compound; symmetry; system; method; result; measured
KLaNbRuO6; F-43m; +3% uniaxial strain along [111]; PBEsol; "density of states within about 0.2 eV of the Fermi level 0.351 states/eV per atom; largest spin moment on one atom 0.664 μB; energy relative to the unstrained cell 2.890 meV/atom; uniaxial stress, positive in tension 3.133 GPa"; -
Zn₂Al₃; #12; (100) biaxial strain, ε = +1%; PBEsol; volume 16 Å³ per atom; -
Cs₄HgCdTe₂; #166; (0001) biaxial strain, ε = -2%; PBE; theoretical band gap 1.7 eV; -
face-centered cubic Ru; -; -; PBE; "elastic constant C44 249.3 GPa; Poisson's ratio (Hill average) 0.247; longitudinal speed of sound in a polycrystal 6.827 km/s; transverse speed of sound in a polycrystal 3.955 km/s; elastic Debye temperature 544.1 K"; "Ru (A3, P63/mmc): Debye temperature 580 K; Ru (P63/mmc): longitudinal speed of sound 6.78 km/s (single crystal, 295 K); Ru (hcp, P63/mmc): Poisson's ratio 0.25, transverse speed of sound 3740 m/s, or 3.74 km/s"
CuIn; #123; initial space group Cmmm; PBE; "density 8.300 g/cm³; mean distance to the nearest neighbour 2.872 Å; lattice constant a 3.101 Å; lattice constant c 3.712 Å; shortest distance from Cu to another atom 2.872 Å"; -
SiGe; #187; under 0.5 GPa; PBE; volume 22 Å³ per atom; -
CdZnS₂; #115; -; LDA+U; energy relative to the R3m structure -14.79 meV/atom; -
Be3AlPBi2; P-6m2; -; PBEsol; density of states within about 0.2 eV of the Fermi level 0.241 states/eV per atom; -